Experimentally, GaN (P63mc) has a band gap of 3.39 eV (bulk). According to hybrid DFT (HSE06), hexagonal GaN has a calculated band gap of 3.04 eV.

At the HSE06@PBE level, CdZnS2 in P3m1 (-2.4% uniaxial strain along [0001]) shows a calculated band gap of 2.55 eV.

According to DFT (PBEsol), Heusler MnNi2Sn in No. 225 (+1% uniaxial strain along [110]) has a calculated band gap of 0.00 eV.

At the rSCAN level, VW3S8 in No. 25 (at 8 GPa) shows a calculated band gap of 0.00 eV.

According to DFT (LDA), ordered In0.5Ga0.5Se in No. 164 has a calculated band gap of 0.20 eV.

At the revPBE level, elpasolite Cs2NaYF6 shows a calculated band gap of 6.80 eV.

In experiments on unstrained RbBe2BO3F2 (R32), the optical gap is 8.18 eV (UV absorption edge). At the HSE06@PBE level, RbBe2BO3F2 in R32 (-2% uniaxial strain along [0001]) shows a calculated band gap of 8.03 eV.

As measured, unstrained PbSe0.5Te0.5 (alloy, Fm-3m) has a band gap of 0.3 eV (300 K, optical gap). At the HSE06@PBE level, ordered PbSe0.5Te0.5 in No. 99 (-1% uniaxial strain along [001]) shows a calculated band gap of 0.58 eV.

According to PBE0@PBE, InAl2N3 in Cmc21 (+1% biaxial strain in the (001) plane) has a calculated band gap of 3.98 eV.

At the hybrid DFT (HSE06) level, ordered CuIn0.75Ga0.25O2 in No. 10 (+3% uniaxial strain along [100]) shows a calculated band gap of 1.72 eV.

At the PBEsol+D3(BJ) level, HCl in Cmc21 shows a calculated band gap of 5.63 eV.

Experimentally, GaAs (zincblende, F-43m) at ambient pressure has a band gap of 1.42 eV (297 K, earlier measurement quoted from literature). At the revPBE level, SC16 GaAs in Pa-3 (at 2 GPa) shows a calculated band gap of 0.00 eV.

In the lab, GaAlO3 (alloy, R-3c) shows a band gap of 6.45 eV (film, XPS energy-loss onset). At the DFT (PBEsol) level, GaAlO3 in No. 4 (+1.5% uniaxial strain along [100]) shows a calculated band gap of 3.25 eV.

In the lab, unstrained SnS1.25Se0.75 (alloy, P-3m1) shows an optical gap of 1.71 eV (300 K, piezoreflectance). At the DFT (LDA) level, Sn4S5Se3 in Cm (-1% biaxial strain in the (001) plane) shows a calculated band gap of 0.37 eV.

At the DFT (PBE) level, LiAgCl2 in No. 166 (+1.6% uniaxial strain along [1-100], other dimensions held) shows a calculated band gap of 2.57 eV.

According to AM05+SOC, ordered Sn0.5Ge0.5 in No. 186 has a calculated band gap of 0.00 eV.

According to DFT (LDA), K3ScCl6 in No. 225 has a calculated band gap of 3.89 eV.

When MgGeO3 (Pbca) is measured, the optical gap is 5.68 eV (polycrystal, 295 K, diffuse reflectance). According to HSE03, ilmenite-type MgGeO3 in R-3 has a calculated band gap of 5.85 eV.

Experimentally, CdSe (F-43m) has a band gap of 1.7 eV (sphalerite, 300 K, direct). At the DFT (PBE) level, zincblende CdSe in No. 216 shows a calculated band gap of 0.46 eV.

According to optB86b-vdW, K2SbNbO6 in Pmm2 has a calculated band gap of 0.69 eV.

At the RPBE level, Sr4Sb2O in No. 139 (on the lattice of Ca4Sb2O) shows a calculated band gap of 0.87 eV.

At the hybrid DFT (HSE06) level, YSc2AlN4 in No. 8 (Cm order with 54% unlike pairs) shows a calculated band gap of 1.38 eV.

According to DFT (PBE), a sheet of TaPbSe2S2 has a calculated band gap of 0.00 eV.

When ZnP2 (P43212) is measured, the band gap is 2.1 eV (single crystal, indirect gap). At the HSE06@PBE level, alpha-ZnP2 in No. 96 shows a calculated band gap of 2.16 eV.